We ran HSE on B20 RuSi (remark: doubtful: the step to a band edge, which was taken from another method's bands, may not hold here) and found that its calculated minimum direct band gap is 0.728 eV. Measurements on it find a band gap of 0.31 eV (activated resistivity).